HfSiSe4 [P-4m2, tetragonal] was studied in DFT (PBEsol), where its volume per atom equals 22.1 Å³ per atom.
Within DFT (r2SCAN), rocksalt CrN [Fm-3m, cubic] (-3% uniaxial deformation along [111], cell otherwise fixed) (remark: not the ground state) is found to have a net spin moment of 1.43 μB/atom.
Ba3Ti2SnO9 [Cmmm, orthorhombic] (biaxial ε∥ = -3%, (001) plane) was studied in DFT (PBE) (remark: doubtful), where its hole conductivity effective mass (directional harmonic mean) equals 1.141 m0 and its strain-induced change in total energy equals 26.06 meV/atom.
Within DFT (PBEsol), HfWMo2N4 [P3m1] (at 7.5 GPa) is found to have an electronic density of states near the Fermi level (within about 0.2 eV) of 0.346 states/eV per atom.
Within rVV10, TaNb3CN3 [Pmm2, orthorhombic] (ε_[001] = -0.5%, uniaxial) is found to have an electronic density of states near the Fermi level (within about 0.2 eV) of 0.371 states/eV per atom.
Within LAK, Sn2ZnO3 [C2/m, monoclinic] is found to have a formation energy of -1.46 eV atom⁻¹.
Nb3Sb [Pm-3n, cubic] (biaxial ε∥ = -3.6%, (001) plane) was studied in CHGNet 0.3.0 (machine-learned potential), where its volume per atom equals 18.2 Å³ per atom. As measured, unstrained Nb3Sb (Pm-3n) has a volume of 18.19 Å³/atom (diffraction).
Within SevenNet-0 (machine-learned potential), Sn2GeSiO8 [P2, monoclinic] is found to have a B0 of 205 GPa.
rocksalt TiN [Fm-3m, cubic] (ε_[110] = -1%, uniaxial) was studied in PET-OMAD-S (machine-learned potential), where its lowest optical-branch frequency at the BZ center (negative for an imaginary mode) equals 531.8 cm^-1.
Within DFT (PBEsol), AlCu [P63/mmc, hexagonal] (lattice parameters set to SnCu values) (remark: without LO-TO splitting) is found to have a highest Γ-point phonon frequency of 230 cm^-1.
Within WC, Ru2Co2CuAl3 [P2/m, monoclinic] (biaxial ε∥ = +3%, (001) plane) is found to have an electronic density of states near the Fermi level (within about 0.2 eV) of 1.030 states/eV per atom.
In3AlN4 [Pc, monoclinic] (biaxial ε∥ = +2%, (001) plane) was studied in DFT (r2SCAN), where its distance from In to its farthest first-shell neighbor equals 2.246 Å and its strain along the (001) plane normal equals -1.596 %.